When Mn3RuO8 in Pm is calculated with MACE-MPA-0 (machine-learned potential) (remark: not the ground state), the mean atomic volume is 11.3 Å3/atom.

We ran PBE+U on Sr2EuAu8Sn3 in Pnnm and found that its mean atomic volume is 23.9 Å3/atom.

In the lab, unstrained Ga3Ti (I4/mmm) shows a volume of 15.67 Å³/atom (diffraction). When D022-Ga3Ti (-1% uniaxial strain along [110]) is calculated with PET-OMat-S (machine-learned potential), the mean atomic volume is 15.8 Å3/atom.

When ordered ScVGe0.5Si0.5 in P4mm (-1% uniaxial strain along [100]) is calculated with PBE, the mean atomic volume is 16.9 Å3/atom.

We ran PET-OMat-S+D3(BJ) (machine-learned potential) on TaNbV2O10 in Pm and found that its mean atomic volume is 12.6 Å3/atom.

In experiments on GaP (F-43m), the volume is 20.24 Å³/atom (diffraction). When wurtzite GaP is calculated with r2SCAN, the mean atomic volume is 20.6 Å3/atom.

We ran PBE on Hf3ZrO8 in P1 (-0.75% biaxial strain in the (001) plane) and found that its mean atomic volume is 11.2 Å3/atom.

When YScO3 in P63/mmc (+1.6% uniaxial strain along [1-100]) is calculated with MACE-MPA-0 (machine-learned potential), the mean atomic volume is 13.9 Å3/atom.

When wurtzite-derived MgGeN2 (+3% biaxial strain in the (100) plane) is calculated with LDA, the mean atomic volume is 11.9 Å3/atom.

When WGeSi in P4mm is calculated with PBEsol, the mean atomic volume is 14.1 Å3/atom.

We ran revPBE+D3(BJ) on ordered Mg0.5Zn0.5O in R-3m (+2% biaxial strain in the (0001) plane) and found that its mean atomic volume is 9.8 Å3/atom.

When Ti2S3O in Amm2 is calculated with PBEsol, the mean atomic volume is 16.2 Å3/atom.

When ordered K0.5Na0.5H2N in Pm (at 1.5 GPa) is calculated with PBE, the mean atomic volume is 11.7 Å3/atom.

When ordered Sn0.25Ge0.75Se in Pm (+1.5% uniaxial strain along [010]) is calculated with rev-vdW-DF2, the mean atomic volume is 24.6 Å3/atom.

We ran PBE on Sr2SbF in P4/mmm and found that its mean atomic volume is 30.1 Å3/atom.

When C (Fd-3m) is measured, the volume is 5.67 Å³/atom (313 K, diffraction). When C in R-3 is calculated with PBE, the mean atomic volume is 5.6 Å3/atom.